Simulation summary

We ran rVV10 on TmNi2B2C [I4/mmm] and found that its volume is 10.9 A^3/atom.
Measurements on Cu2ZnGeSe4 (I-42m) find a volume of 21.73 Å³/atom (diffraction). We ran GGA-PBEsol on kesterite Cu2ZnGeSe4 and found that its volume is 21.4 A^3/atom.
When LiBa4Ga5Se12 (P-421c) is measured, the volume is 27.35 Å³/atom (93 K, diffraction). When LiBa4Ga5Se12 [P-42_1c] is calculated with revPBE+D3, the volume is 27.0 A^3/atom.
As measured, LaBr3 (P63/m) has a volume of 30.98 Å³/atom (diffraction). When hexagonal LaBr3 [P6_3/m] is calculated with PET-OMat (a learned potential that was trained on PBE), at its own relaxed structure and not DFT's, the volume is 32.3 A^3/atom.